K$_3$Ca$_2$F$_7$ (I4/mmm, tetragonal) by MS0 → formation enthalpy -3.36 eV atom⁻¹
10H-zinc sulphide, (0001)-plane biaxial strain: -0.8% by DFT-r2SCAN → out-of-plane strain normal to (0001) 0.496 %
SiC$_2$O$_4$ (C2/c, monoclinic) by r2SCAN+rVV10 → ⟨d⟩ from the Si site to its 4 NNs 1.966 Å
Ca$_2$IrPt$_3$ (R-3m, rhombohedral) by HISS (remark: without LO-TO splitting) → highest optical phonon frequency at Γ 225 1/cm
BaWAs3 (C2/m), at 4.5 GPa by TM → DOS within ~0.2 eV of E$_F$ 0.337 states/eV per atom
Mn$_6$MoW$_2$ (Fmmm, orthorhombic) by DFT-r2SCAN (remark: doubtful) → formation enthalpy 0.17 eV atom⁻¹
InAlO$_3$ (R32, rhombohedral) by DFT-PBEsol → mean long-wavelength refractive index 2.044, linear birefringence (e-ray index minus o-ray index) -0.077
Ga3AlPSb3 (Pmm2) by r2SCAN+D3(BJ) (remark: doubtful: it includes the strain energy of another functional's geometry) → formation enthalpy -0.28 eV atom⁻¹
ScTaO4 (Pnc2) by DFT-r2SCAN → effective mass of electrons 1.52 mₑ
GaAlPSb (I212121) by DFT-r2SCAN → effective mass of electrons 0.17 mₑ
YGaF$_6$ (R-3, rhombohedral) by PET-MAD-S 1.6 (machine-learned potential) (remark: without LO-TO splitting) → highest optical phonon frequency at Γ 605 1/cm
Nb$_8$Ir (I4/mmm, tetragonal) by optB88-vdW → calculated band-gap energy 0.00 eV
InGa$_3$Al$_2$N$_6$ (C222, orthorhombic) by DFT-r2SCAN → effective mass of electrons 0.21 mₑ
trititanium aluminide (P6$_3$/mmc, hexagonal) by DFT-HSE06 → calculated band-gap energy 0.00 eV [experiment: band gap = 0 eV (metallic, no gap)]
tantala (Pmmn, orthorhombic) by optPBE-vdW → calculated min. direct gap 2.769 eV [experiment: Ta2O5 (Amm2): band gap = 4.0 eV (powder, diffuse reflectance)]
Sr$_2$Au (I4/mcm, tetragonal) by DFT-r2SCAN → formation enthalpy -0.55 eV atom⁻¹